DFT results

| crystal | space group | case | method | remark | result | experiment |
|---|---|---|---|---|---|---|
| LaSb<sub>2</sub> | P4/nmm | - | PET-OMat-S (machine-learned potential) | - | mean atomic volume 31 A^3/atom | - |
| IrZn<sub>2</sub>Cu<sub>4</sub> | R3m | - | PBEsol | - | density of states within about 0.2 eV of the Fermi energy 0.435 states/eV per atom | - |
| PdTl<sub>2</sub>F<sub>6</sub> | P-3m1 | - | BEEF-vdW | - | hole eff. mass (directional harmonic avg.) 2.455 m_e; Voigt–Reuss–Hill shear modulus 5.39 GPa; VRH Young's modulus 14.62 GPa; elastic constant C<sub>11</sub> 31.92 GPa; elastic constant C<sub>12</sub> 16.68 GPa | - |
| LaTiAl<sub>2</sub>O<sub>6</sub> | P-3m1 | - | PBEsol | - | density of states within about 0.2 eV of the Fermi energy 0.441 states/eV per atom; spin polarization P close to the Fermi level 84.14 %; largest atomic spin magnetic moment 0.871 μB | - |
| C36H32O4 | P-1 | at 3 GPa | rVV10 | - | mean atomic volume 8 A^3/atom | C36H32O4 (P-1) at ambient pressure: volume 9.74 Å³/atom (293 K, diffraction) |
| W<sub>2</sub>GaC | R-3m | in the unit cell of Nb<sub>2</sub>GaC | r2SCAN-L | - | density of states within about 0.2 eV of the Fermi energy 0.958 states/eV per atom; ⟨v<sub>F</sub>⟩ 3.787 10⁵ m/s | - |
| U<sub>2</sub>Cu<sub>4</sub>P<sub>5</sub> | I4/mmm | - | PBEsol | - | density 8.899 g/cm³; average nearest-neighbor distance 2.482 Å; lattice parameter a 3.759 Å; unit cell dimension c 23.37 Å; average P-site bond length (first coordination sphere) 2.552 Å | - |
| Cs<sub>2</sub>OsCl<sub>2</sub>Br<sub>4</sub> | I4/mmm | - | r2SCAN | - | mean atomic volume 34 A^3/atom | - |
| C<sub>6</sub>F<sub>6</sub> | P2<sub>1</sub>/c | - | r2SCAN+D3(BJ) | doubtful: two programs disagree under rVV10 | calculated E<sub>gap</sub> 3.6 eV | C6F6 (fluorographene): optical gap 3.8 eV (298 K, sheets dispersed in acetone, band-to-band emission peak, photoluminescence) |
| Nb<sub>2</sub>TiMo | P4/mmm | uniaxial strain ∥ [001]: +1%, transverse dimensions constant | CHGNet 0.3.0 (machine-learned potential) | - | elastic strain energy 1.174 meV per atom; uniaxial stress (tension positive) 1.947 GPa | - |
| Ag<sub>3</sub>SeO<sub>3</sub>F<sub>3</sub> | R3 | - | r2SCAN | - | heat of formation -0.8 eV/atom | - |
| Zr<sub>2</sub>Pd<sub>2</sub>InAs | I-42d | - | HSE06 | - | calculated smallest valence-to-conduction band gap at the same k-point 0.710 eV | - |
| TaMnAu<sub>6</sub> | C2/m | - | LDA | doubtful: it includes the strain energy of another functional's geometry | heat of formation 0.1 eV/atom | - |
| LaPt4Si | Cmmm | - | LDA | - | calculated E<sub>gap</sub> 0.0 eV | - |
| Mg<sub>2</sub>YbWO<sub>6</sub> | R3 | - | HSE06+BSE | - | E<sub>b</sub> (lowest direct exciton) 1.258 eV; optical gap (lowest bright exciton) 3.937 eV; refractive index at 589 nm including excitonic effects 2.143 | - |
| LuOH | F-43m | - | PBEsol+U+SOC | - | hole eff. mass (directional harmonic avg.) 1.642 m_e | - |
| CdLaPd2 | R-3m | - | LDA | - | reflectivity at 589 nm 43.49 %; n at 589 nm 2.219; extinction coefficient k at 589 nm 2.312; n at 193 nm 1.003; extinction coefficient k at 193 nm 1.742 | - |
| Cs<sub>2</sub>UO<sub>2</sub>Br<sub>4</sub> | C2/m | - | r2SCAN | without LO-TO splitting | highest Γ-point phonon frequency 916 cm-1 | - |
| Pb<sub>4</sub>SnS<sub>3</sub>Se<sub>2</sub> | I4/mmm | - | PBEsol | - | softest optical mode frequency at q = 0 (negative if unstable) -75.86 cm-1 | - |
| NbW | Cmmm | - | RPA@r2SCAN | - | energy relative to the ordered Fd-3m structure 18.36 meV per atom | - |
| C<sub>4</sub>H<sub>5</sub>N<sub>2</sub>O<sub>3</sub>P | P2<sub>1</sub>/c | at 3 GPa | PET-MAD-S 1.6+D3(BJ) (machine-learned potential) | - | mean atomic volume 9 A^3/atom | C4H5N2O3P (P21/c) at ambient pressure: volume 10.90 Å³/atom (293 K, diffraction) |
| ScTaFeGe2 | C2/m | - | PBEsol | - | mean atomic volume 15 A^3/atom | - |
| Ag2HfS2Se | C2/m | +2% uniaxial strain along [010] | HSE06 | - | calculated E<sub>gap</sub> 2.0 eV | - |
| Sc<sub>3</sub>Pd<sub>2</sub>Al<sub>4</sub> | P-6 | in the unit cell of Sc<sub>3</sub>Pd<sub>2</sub>In<sub>4</sub> | PET-OMAD-S (machine-learned potential) | - | elastic constant C<sub>44</sub> 53.72 GPa; ν (Hill average) 0.240; longitudinal wave velocity of the polycrystalline aggregate 4.887 km/s; polycrystalline transverse sound velocity 2.859 km/s; θ<sub>D</sub> from the mean sound velocity 348.1 K | - |
| CrNi6Sb | P4/mmm | - | PBEsol+SOC | - | density of states within about 0.2 eV of the Fermi energy 1.041 states/eV per atom; largest atomic spin magnetic moment 2.098 μB; maximum absolute local orbital moment 0.018 μB | - |
| Ta4NbMo5 | P4/mmm | - | HSE06 | doubtful: it includes the strain energy of another functional's geometry | heat of formation -0.2 eV/atom | - |
| C<sub>6</sub>H<sub>9</sub>N<sub>3</sub>S<sub>2</sub> | P2<sub>1</sub> | - | rVV10 | - | mean atomic volume 12 A^3/atom | - |
| Na<sub>3</sub>CrH<sub>6</sub> | C2/m | - | r2SCAN | - | largest atomic spin magnetic moment 2.724 μB | - |
| C<sub>14</sub>H<sub>24</sub>CoN<sub>2</sub>O<sub>15</sub>As<sub>4</sub> | C2/c | in the unit cell of C<sub>14</sub>H<sub>24</sub>CoN<sub>2</sub>O<sub>15</sub>P<sub>4</sub> | r2SCAN+rVV10 | - | largest atomic spin magnetic moment 2.632 μB | - |
| Cu3Au-type VPt<sub>3</sub> | - | - | vdW-DF-C09 | doubtful | total magnetic moment per atom 0.3 μB/atom | saturation moment per atom 0.0253 μB (Cu3Au type, atomically ordered) |
| YCu<sub>2</sub>BiO<sub>2</sub>Se<sub>2</sub> | Cmm2 | at 5 GPa | HSE06 | - | calculated smallest valence-to-conduction band gap at the same k-point 2.314 eV | - |
| CaAg4P2 | Cmmm | - | r2SCAN | - | lattice parameter a 4.138 Å; b 15.06 Å; unit cell dimension c 4.127 Å; density 6.888 g/cm³; average nearest-neighbor distance 2.578 Å | - |